Simulation summary

| compound | symmetry | theory | volume [Å³ per atom] | observed |
|---|---|---|---|---|
| Ga2Mo3O12 | R-3, #148 | r²SCAN | 16 | - |
| Y6CrO12 | R-3, #148 | r²SCAN | 13 | - |
| Hf4Zr2N5 | C2/m, #12 | PBEsol | 13 | - |
| Hf2TaO5N | P-1, #2 | HSE06 | 11 | - |
| GaAsO3 | P6_322, #182 | r²SCAN | 14 | - |
| AgTaF6 | P42/mcm | r²SCAN | 15 | volume = 14.98 Å³/atom (diffraction) |
| Ca2ZnGa | P21/m | r²SCAN | 26 | - |
| CsSc13In12Hf5Se36 | P2/m, #10 | r2SCAN+rVV10 | 28 | - |
| CsCdAl2As3 | Ama2, #40 | r²SCAN | 27 | - |
| orthorhombic antiperovskite Ba3SiO | - | r2SCAN+rVV10 | 31 | - |
| TaPd17Zn7Al7 | F-43m, #216 | r²SCAN | 14 | - |
| HfTa2B6 | P6/mmm, #191 | PBEsol | 9 | - |
| La2PrInSbAs2 | P4/nmm | r²SCAN | 30 | - |
| FePd2 | P6_3/mmc, #194 | r²SCAN | 14 | - |
| BiInF8 | P-1, #2 | HSE06+D3 | 16 | - |
| Ta2FeCoSiSb | Pmn2_1, #31 | r2SCAN+rVV10 | 16 | - |
| Ba2In2Se5 | C2/c, #15 | r2SCAN+rVV10 | 31 | Ba2In2Se5 (Pbca): volume = 30.57 Å³/atom (diffraction) |
| AcInO3 | P63cm | r²SCAN | 17 | - |
| CaSb2O4 | P4_2/mbc, #135 | r²SCAN | 19 | - |
| LiBiS2 | C2/c, #15 | r2SCAN+rVV10 | 21 | - |
| La5CeTaN8 | Immm, #71 | r²SCAN | 18 | - |
| CdP2O6N2H6 | P-3 | r2SCAN+D4 | 9 | - |
| Tl3VO4 | P63 | r²SCAN | 22 | - |
| K3BiTe3 | P213 | r2SCAN+rVV10 | 39 | volume = 39.82 Å³/atom (diffraction) |
| A15 Nb | - | r²SCAN | 18 | Nb (Im-3m): volume = 17.98 Å³/atom (diffraction) |
| Zr4GaSn3Po4 | P-42m, #111 | r²SCAN | 25 | - |
| LuAg3Sb2S6 | R3, #146 | r2SCAN+rVV10 | 26 | - |
| Mo2O5(TeO3) | P-1 | r2SCAN+rVV10 | 14 | - |
| Mo3Pd25In4 | Fm-3m | r²SCAN | 15 | - |
| Sc5Ru3 | P4/mmm, #123 | r²SCAN | 19 | - |
| NiZnSn | F-43m, #216 | r²SCAN | 17 | - |
| Ni16AlSi7O32 | Cm, #8 | r2SCAN+U | 10 | - |